Formula, Space group, System, expt., Functional, Cell volume per atom [Å³ per atom]
Ta2TiGe3C6, "P3m1, No. 156", -, -, r2SCAN meta-GGA, 12.9
Be3CdMg3S7, "R3m, No. 160", -, -, PET-OMAD-S (machine-learned potential), 19.1
La4CoBi2, "I4/mmm, No. 139", -, -, SevenNet-l3i5 (machine-learned potential), 33.6
ordered SrZn2Sn0.25Ge0.25Si1.5, "I-42m, No. 121", -, -, DFT (PBEsol), 19.4
Na6FeS4, P63mc, -, -, PET-OMat-S (machine-learned potential), 21.8
ordered Hg0.25Cd0.75S0.75Te0.25, "P3m1, No. 156", -, -, r2SCAN meta-GGA, 27.9
UCoGa5, "P4/mmm, No. 123", +0.5% biaxial strain in the (001) plane, unstrained UCoGa5 (P4/mmm): volume = 17.24 Å³/atom (diffraction), r2SCAN+rVV10+SOC, 16.7
CoIr2PdGe4, "Pm, No. 6", -, -, PET-OMat-S (machine-learned potential), 15.5
Nb5Sb, "Cmmm, No. 65", -, -, DFT-LDA, 17.9
TiBr2Cl, "Amm2, No. 38", +0.5% biaxial strain in the (100) plane, -, r2SCAN+D3(BJ), 26.9
Ca3Cu4In2, "C2/m, No. 12", -, -, r2SCAN meta-GGA, 21.7
TaPt6Ga, P4/mmm, -, -, HSE06 hybrid DFT, 15.2